Within DFT (PBEsol), CoPt(001) (C2/m) (4.4 Å thick film) is found to have a calculated bandgap of 0.0 eV. Experiment gives bulk CoPt (P4/mmm) a band gap of 0 eV (metallic, no gap). Within HSE06 hybrid DFT, t-zirconium dioxide(100) (5.4 Å thick film) is found to have a calculated bandgap of 4.1 eV. In the lab, bulk ZrO2 (tetragonal, P42/nmc) shows a band gap of 5.8 eV. Within DFT (PBEsol), a film with its surfaces parallel to the (010) planes of Sc2In3AlN6 (slab thickness of about 10 Å, surface indexed in the ordered cell) is found to have a calculated bandgap of 0.4 eV. Within DFT (PBE), La3Sn(111) (Pm-3m) (8.7 Å thick film) is found to have a calculated bandgap of 0.0 eV. Within DFT (PBE), the (11-20) surface of TeO3 (R-3c) (5.1 Å film) is found to have a calculated bandgap of 0.9 eV. In the lab, bulk TeO3 (VF3-type rhombohedral (phase I, beta-TeO3), R-3c) shows a band gap of 3.25 eV (powder). Zr2AsP3S12 (Pm) was studied in HSE06@PBE, where its calculated bandgap equals 2.3 eV. Within r2SCAN meta-GGA, BeCdSn2P4 (I-4) is found to have a calculated bandgap of 1.2 eV. Within r2SCAN+D3(BJ)-ATM, ordered InSe0.5S0.5 (P3m1) is found to have a calculated bandgap of 1.0 eV.